NbN (Fm-3m, #225) was studied in SevenNet-l3i5 (machine-learned potential), where its volume equals 11.0 Å³/atom. In experiments on it, the volume is 10.57 Å³/atom (diffraction). Ti2CuAl (P3m1, #156) was studied in PBEsol, where its density of states within about 0.2 eV of the Fermi level equals 0.574 states/eV per atom and its mean Fermi velocity equals 2.653 10⁵ m/s. ordered Si0.5Ge0.5 (Cm, #8) was studied in SevenNet-0 (machine-learned potential), where its volume equals 21.9 Å³/atom. Cs3BrI2 (I4/mmm, #139) (-0.75% biaxial strain in the (001) plane) was studied in SevenNet-l3i5 (machine-learned potential), where its volume equals 56.7 Å³/atom. LiPt2 (Fd-3m, #227) was studied in PBE (remark: without LO-TO splitting), where its top optical phonon equals 264 cm-1. Within PBEsol, Ni3O4 (Fd-3m) is found to have a volume of 9.2 Å³/atom. Within vdW-DF-C09, ordered In0.2Ga0.8As0.2Sb0.8 (R3m, #160) (+2% biaxial strain in the (0001) plane) is found to have a calculated band gap of 0.00 eV. Within SevenNet-0 (machine-learned potential), white tin (Sn) is found to have an energy relative to the diamond structure of 13.61 meV/atom. Within r²SCAN, h-MgO (P63/mmc, #194) is found to have a volume of 11.0 Å³/atom. Experiment gives MgO (Fm-3m) a volume of 9.35 Å³/atom (300 K, diffraction). Within PBEsol, ordered Hg0.5Zn0.5Se0.5Te0.5 (P3m1, #156) (+1.5% biaxial strain in the (11-20) plane) (remark: without LO-TO splitting) is found to have a top optical phonon of 197 cm-1. Within rev-vdW-DF2, Pb5ZnS4Se2 (Amm2, #38) is found to have a density of 7.413 g/cm³, a mean distance to the nearest neighbour of 2.699 Å, a lattice constant a of 4.306 Å, a lattice constant b of 4.118 Å, a lattice constant c of 35.05 Å and a mean distance from the Zn site to its first shell of neighbours of 2.281 Å. HgIn (R-3m, #166) (+1.2% biaxial strain in the (0001) plane) was studied in PBEsol, where its volume equals 24.9 Å³/atom. Experiment gives unstrained HgIn (R-3m) a volume of 24.34 Å³/atom (diffraction).